compound, symmetry, system, theory, remark, result, measured
CsRbClI, No. 99, "neutral vacant Rb site (Va_{Rb}), simulation box of 32 atoms", r2SCAN, -, calculated largest gap near EF 4.744 eV; calculated gap between the highest occupied and lowest unoccupied levels 0.000 eV, -
sodium manganese dioxide (NaMnO₂), No. 13, -, HSE06, -, calculated largest gap near EF 3.800 eV; calculated gap between the highest occupied and lowest unoccupied levels 3.800 eV; maximum local spin moment 3.296 μB, "NaMnO2 (C2/m): ordered moment 2.92 μB (for Mn, neutron powder diffraction)"
HAlSe₂, No. 62, "neutral vacant Se site (Va_{Se}) (3-fold site), simulation box of 32 atoms", B3LYP, -, calculated largest gap near EF 3.535 eV; calculated gap between the highest occupied and lowest unoccupied levels 3.535 eV, -
Si₆GeC₅, No. 157, "neutral vacant Si site (Va_{Si}) (site 1 of 3), simulation box of 36 atoms", r2SCAN, "doubtful: the moment doesn't fit the electron count, so bands are partly filled on this k-mesh", calculated largest gap near EF 0.630 eV; calculated gap between the highest occupied and lowest unoccupied levels 0.000 eV, -
Nb₄Co₄Sn₃Pb, No. 215, -, r2SCAN, -, calculated largest gap near EF 1.129 eV; calculated gap between the highest occupied and lowest unoccupied levels 1.129 eV, -
Na₆O₂BrCl, No. 225, "substitutional I impurity at the Cl site (I_{Cl}), 1 of 4 replaced", HSE06@PBE, -, calculated largest gap near EF 3.657 eV; calculated gap between the highest occupied and lowest unoccupied levels 3.657 eV, -
Zn2TeSe, P-4m2, "neutral Te vacancy, 32-atom cell", PBE+D3(BJ), -, calculated largest gap near EF 1.411 eV; calculated gap between the highest occupied and lowest unoccupied levels 1.411 eV, "undoped ZnSe0.5Te0.5 (alloy, F-43m): band gap 2.3 eV"
BiSbSe3, -, sheet, HSE06@PBE, -, calculated largest gap near EF 1.200 eV; calculated gap between the highest occupied and lowest unoccupied levels 1.200 eV, -
rutile-type nickel(II) fluoride, -, "neutral native F interstitial (Fᵢ), simulation box of 24 atoms", LDA+U, doubtful, calculated largest gap near EF 1.914 eV, undoped NiF2 (P42/mnm): band gap 9.0 eV
Na₂MnCl₄, No. 55, -, HSE06, -, calculated largest gap near EF 4.915 eV; calculated gap between the highest occupied and lowest unoccupied levels 4.915 eV; maximum local spin moment 4.449 μB, -
MgZn₅O₆, No. 8, "neutral vacant O site (Va_{O}) (site 6 of 6), simulation box of 36 atoms", r2SCAN, -, calculated largest gap near EF 2.139 eV; calculated gap between the highest occupied and lowest unoccupied levels 2.139 eV, -
Al₄TaNb₃O₁₆, No. 71, -, HSEsol, -, calculated largest gap near EF 2.922 eV; calculated gap between the highest occupied and lowest unoccupied levels 2.922 eV, -
sodium lanthanum titanate (NaLaTi₂O₆), No. 121, -, PBE0, -, calculated largest gap near EF 4.287 eV; calculated gap between the highest occupied and lowest unoccupied levels 4.287 eV, -
dipotassium tungstate (K₂WO₄), No. 12, "neutral vacant O site (Va_{O}) (site 1 of 3), simulation box of 28 atoms", PBE, -, calculated largest gap near EF 2.513 eV; calculated gap between the highest occupied and lowest unoccupied levels 2.513 eV, -
stishovite (SiO2), P42/mnm, "neutral Si vacancy, 24-atom cell", PBEsol, "doubtful: the moment doesn't fit the electron count, so bands are partly filled on this k-mesh", calculated largest gap near EF 5.118 eV; calculated gap between the highest occupied and lowest unoccupied levels 0.000 eV, "undoped SiO2 (P42/mnm): optical gap 8.75 eV (single crystal, 290 K, optical absorption threshold)"
SnSi₇C₈, No. 8, "neutral vacant C site (Va_{C}) (site 5 of 8), simulation box of 32 atoms", r2SCAN, -, calculated largest gap near EF 0.385 eV; calculated gap between the highest occupied and lowest unoccupied levels 0.229 eV, -
GaBNP, P-6m2, "C substituting for N, 1 in 9", HSE06@PBE, -, calculated largest gap near EF 0.653 eV; calculated gap between the highest occupied and lowest unoccupied levels 0.653 eV; total spin magnetic moment of the cell 1.004 μB; maximum local spin moment 0.217 μB, -
CdZn₂Te₃, No. 156, -, r2SCAN, -, calculated largest gap near EF 1.341 eV; calculated gap between the highest occupied and lowest unoccupied levels 1.341 eV, -
BiSb3Se3Te3, P1, "neutral Te vacancy (site 3 of 3), 30-atom cell", PBEsol+D3(BJ), -, calculated largest gap near EF 0.258 eV; calculated gap between the highest occupied and lowest unoccupied levels 0.258 eV, -
Sn3SiO8, Cmmm, "neutral O vacancy (next to 3 Sn), 24-atom cell", HSE06@PBE, -, calculated largest gap near EF 2.348 eV; calculated gap between the highest occupied and lowest unoccupied levels 2.348 eV, -
HgAlInS₂Se₂, No. 5, -, PBEsol0, -, calculated largest gap near EF 2.902 eV; calculated gap between the highest occupied and lowest unoccupied levels 2.902 eV, -
CaCd5O6, C2/m, -, HSE06, -, calculated largest gap near EF 1.376 eV; calculated gap between the highest occupied and lowest unoccupied levels 1.376 eV, -
Ni3Zn2O8, P63mc, "P substituting for O (next to 3 Ni), 1 in 16", r2SCAN, "doubtful: the moment doesn't fit the electron count, so bands are partly filled on this k-mesh", calculated largest gap near EF 0.208 eV; calculated gap between the highest occupied and lowest unoccupied levels 0.000 eV, -
TaMo₂ReS₈, No. 25, "neutral antisite Ta on the Mo sublattice (Ta_{Mo}) (site 2 of 2), simulation box of 24 atoms", PBE+D3(BJ), -, calculated largest gap near EF 0.346 eV; calculated gap between the highest occupied and lowest unoccupied levels 0.000 eV, -